Computed values

When SnHfS4 (P-3m1) (ε_biax = +1.5% in the (0001) plane, all other strains zero) is calculated with HSE06+D3(BJ), the calculated VBM–CBM gap is 1.9 eV.

In the lab, TiSr2O4 (Ruddlesden-Popper n=1 layered perovskite, tetragonal, I4/mmm) shows a band gap of 3.33 eV (powder, UV-Vis diffuse reflectance). When TiSr2O4 (Pbam) is calculated with evGW0@r²SCAN, the calculated VBM–CBM gap is 5.0 eV.

When PtGe2 (Pnnm) (-2% (001) biaxial strain) is calculated with GGA-PBEsol, the density of states N(E) averaged over approximately E_F ± 0.2 eV is 0.411 states/eV per atom, the ΔE vs. the undeformed cell is 11.06 meV atom⁻¹ and the average in-plane stress (tensile positive) is -4.465 GPa.

We ran r2SCAN meta-GGA on Zn4YLa3Ca4 (Cm) and found that its density of states N(E) averaged over approximately E_F ± 0.4 eV is 0.918 states/eV per atom, its highest Γ-point phonon frequency of the simulation cell is 191.4 1/cm and its alloy formation enthalpy from the I4mm parent compounds CaLaZn and CaYZn is 8.173 meV atom⁻¹.